Crystal & Space group & Case & Method & Result & experimental value \\
\hline
InGaSe2 & P4/mmm & - & RPA@r2SCAN & energy of mixing from InSe and GaSe in the Fm-3m structure 25.23 meV/atom & - \\
ZnSiN$_{2}$ & R3m, no. 160 & neutral Zn self-interstitial, 28-atom cell & DD-RSH-CAM & theoretical widest gap near the Fermi level 2.962 eV; theoretical gap between filled and empty levels 2.962 eV & - \\
RbSb & P2$_{1}$2$_{1}$2$_{1}$, no. 19 & (001) surface, 19.1 Å film & HSE06 hybrid DFT & electron affinity 1.20 eV & - \\
Ti$_{10}$PdPt & C2/m, no. 12 & - & r2SCAN meta-GGA & density of states within about 0.4 eV of the Fermi level 1.284 states/eV per atom; shear modulus (Hill average) 42.64 GPa; Young's modulus (Hill average) 115.7 GPa; highest zone-centre vibration of the computed cell 280.7 cm⁻¹; Poisson's ratio (Hill average) 0.357; longitudinal speed of sound in a polycrystal 5.396 km/s & - \\
ordered Sn$_{0.8}$Ge$_{0.2}$Te & R$\bar{3}$m, no. 166 & - & DFT (PBEsol) & formation energy -0.25 eV per atom & - \\
ordered Rb$_{0.5}$Cs$_{0.5}$Au$_{2}$As$_{0.5}$P$_{0.5}$ & F222, no. 22 & - & r2SCAN+rVV10 & volume 32.6 Å³ per atom & - \\
Cu2GeS2Se2Zn & No. 42 & neutral missing sulfur atom, 32-atom cell, from the pure elements & r2SCAN+rVV10 & formation energy 2.71 eV & - \\
V$_{8}$Sn & I4/mmm, no. 139 & - & PET-OMAD-S (machine-learned potential) & bulk modulus 159 GPa & - \\
Zr3TaCr8 & Cm & - & vdW-DF-cx & density of states within about 0.4 eV of the Fermi level 0.747 states/eV per atom & - \\
ordered Cd$_{0.75}$Hg$_{0.25}$S & P1, no. 1 & Bi-for-S substitution (site 8 of 8), 1 in 16 & DFT (PBEsol) & theoretical gap between filled and empty levels 0.000 eV & - \\
Ru$_{3}$CoAl$_{4}$ & I4/mmm, no. 139 & (100) surface, 10.4 Å film & r2SCAN+rVV10 & work function 4.87 eV & - \\
α-MoO$_{3}$ & Pnma, no. 62 & - & evGW0@r2SCAN & theoretical widest gap near the Fermi level 3.746 eV; theoretical gap between filled and empty levels 3.746 eV & band gap = 3.0 eV (orthorhombic layered) \\
PtAg$_{3}$ & Pm$\bar{3}$m, no. 221 & Pd-for-Pt substitution, 1 in 8 & r2SCAN meta-GGA & lattice constant a 4.051 Å; mean distance from the doped site to its 12 nearest neighbours 2.864 Å; change in volume per atom -0.021 % & - \\
RuRh$_{4}$ & C2/m, no. 12 & neutral O at an interstitial site, 30-atom cell, Rh-rich & DFT (PBEsol) & formation energy 1.25 eV & - \\
Ba$_{2}$Ca$_{2}$SbBiS & I4mm, no. 107 & - & rSCAN & volume 36.1 Å³ per atom & - \\
MnAlF$_{5}$ & Cmcm, no. 63 & Ga-for-Al substitution, 1 in 6 & optPBE-vdW & theoretical widest gap near the Fermi level 2.257 eV; theoretical gap between filled and empty levels 2.257 eV & - \\